Calculated properties

Li2MoO6Te (space group P21/c, No. 14) was studied in vdW-DF2, where its formation energy equals -2.08 eV atom⁻¹. Within DFT-r2SCAN, wurtzite indium nitride (space group P63mc, No. 186) is found to have a c66 of 57.1 GPa. In the lab, InN (P63mc) shows a C66 of 58 GPa (film, grazing-incidence inelastic x-ray scattering). Within DFT-r2SCAN, Ti2AlC MAX phase (space group P63/mmc) is found to have a c33 of 295 GPa and a c44 of 119 GPa. molybdenum diiodide (space group Cmce, No. 64) was studied in r²SCAN-L, where its Mo spin moment equals 0.00 μB. rock-salt NaF (space group Fm-3m) was studied in vdW-DF-cx (remark: without LO-TO splitting), where its ω_max(Γ) equals 238 cm⁻¹. When it is measured, the highest zone-centre phonon is 250.5 cm⁻¹. Within G0W0 from PBE, wurtzite-derived Zn2PN3 (structure from r2SCAN relaxation) is found to have a theoretical smallest direct gap of 5.02 eV. D03 triiron silicide was studied in DFT-PBE, where its cell length a equals 5.602 Å. In the lab, it shows a = 5.662 Å (diffraction). Pd2TiIn (space group Fm-3m) was studied in r²SCANh, where its formation energy equals -0.68 eV atom⁻¹. Within r²SCAN with independent particles and HSE06's gap, at long wavelengths, cubic Sc2O3 (space group Ia-3) (on the r2SCAN structure) is found to have an index of refraction of 1.98 and a refractive index anisotropy (Δn) of 0.000. Experiment gives Sc2O3 (Ia-3) a refractive index of 1.91. columbite cobalt niobate was studied in r²SCAN+rVV10, where its cohesive energy E_coh equals 6.55 eV atom⁻¹. tetragonal thallium monoselenide was studied in AM05, where its cell length a equals 8.063 Å and its cell parameter along the c axis equals 7.007 Å. Experimentally, it has a = 8.036 Å (B37 type, X-ray diffraction). zinc-blende gallium arsenide was studied in rVV10, where its compressional wave velocity v_p equals 4.68 km/s, its transverse speed of sound equals 2.76 km/s and its T_D equals 313 K. When it is measured, the longitudinal speed of sound is 5.24 km/s, the transverse speed of sound is 3.35 km/s (single crystal, 300 K, piezoelectrically active shear mode) and the Debye temperature is 348 K (zinc blende, from elastic constants). fcc aluminum was studied in DFT-PBEsol, where its c33 equals 121 GPa, its c44 equals 36.9 GPa and its c66 equals 36.9 GPa. As measured, it has a C44 of 28.2 GPa (300 K). InSb2Se4Br (space group C2/m, No. 12) was studied in DFT-HSE06, where its volume equals 29.0 Å³ per atom. In experiments on InSb2Se4Br (C2/m), the volume is 27.35 Å³/atom (293 K, diffraction). Co3CeB2 (space group P6/mmm, No. 191) was studied in DFT-PBEsol, where its cell length a equals 4.973 Å and its cell parameter along the c axis equals 2.988 Å. In the lab, it shows a = 5.058 Å (298 K). CoP (space group Pnma) was studied in r²SCAN+rVV10, where its cohesive energy E_coh equals 4.80 eV atom⁻¹. Within HSE06+D3, polydymite (trinickel tetrasulfide) (remark: D3 may have made this false) is found to have a magnetization M of 0.00 μB per atom. Within r²SCAN+rVV10, C14 HfMn2 (space group P63/mmc) is found to have a formation energy of -0.21 eV atom⁻¹. As measured, HfMn2 (P63/mmc) has a formation enthalpy of -60.9 kJ/mol (powder, high-temperature direct synthesis calorimetry). Within r²SCAN0, ferroelectric lithium niobate (space group R3c, No. 161) is found to have a theoretical energy gap of 6.25 eV. Experiment gives LiNbO3 (R3c) an optical gap of 3.68 eV (direct, stoichiometric composition). A15 AuTi3 was studied in rVV10, where its magnetization M equals 0.00 μB per atom. Within optB86b-vdW, AgAlTe2 (space group I-42d) is found to have a formation energy of -0.30 eV atom⁻¹. yttrium chloride (space group C2/m, No. 12) was studied in PET-MAD (a learned potential that was trained on r²SCAN), at its own relaxed structure and not DFT's, where its formation energy equals -2.64 eV atom⁻¹. When YCl3 (C2/m) is measured, the formation enthalpy is -232.7 kcal/mol (CrCl3 type, 298 K). Within r²SCAN+rVV10, NaTl-type InLi is found to have a compressional wave velocity v_p of 3.66 km/s, a transverse speed of sound of 2.01 km/s and a T_D of 235 K. Within PBE+D3, cubic cobalt(II,III) oxide (remark: D3 may have made this false) is found to have a volume of 9.3 Å³ per atom. When it is measured, the volume is 9.37 Å³/atom (diffraction). LiSrAl3N4 (space group P-1) (on the r2SCAN structure) was studied in r²SCAN0, where its theoretical energy gap equals 5.17 eV. In experiments on it, the optical gap is 4.7 eV. Within DFT-HSE06, sodium ditungstate (space group Cmce, No. 64) is found to have a static ε_r of 8.7. As measured, it has a static permittivity of 8.1 (ceramic, microwave frequency). Au2Sc (space group I4/mmm, No. 139) was studied in revPBE, where its volume equals 19.1 Å³ per atom. manganese distannide (space group I4/mcm, No. 140) was studied in rVV10, where its Mn spin moment equals 2.46 μB. Measurements on MnSn2 (I4/mcm) find an ordered moment of 2.33 μB (for Mn). alpha-MoO3 (space group Pnma) was studied in DFT-r2SCAN, where its volume equals 13.0 Å³ per atom. When MoO3 (Pnma) is measured, the volume is 12.69 Å³/atom (diffraction). Within r²SCAN+rVV10, L12 Pt3Lu (space group Pm-3m, No. 221) is found to have a cell length a of 4.034 Å. In the lab, it shows a = 4.027 Å (diffraction). cotunnite-type PbBr2 (space group Pnma) was studied in PBE0, where its theoretical energy gap equals 4.62 eV. Experimentally, it has an optical gap of 3.97 eV (8 K, polarized reflectance). erbium phosphate (space group I41/amd, No. 141) was studied in SCAN, where its cell length a equals 6.804 Å and its cell parameter along the c axis equals 5.956 Å. Experimentally, it has a = 6.863, c = 6.007 Å (zircon).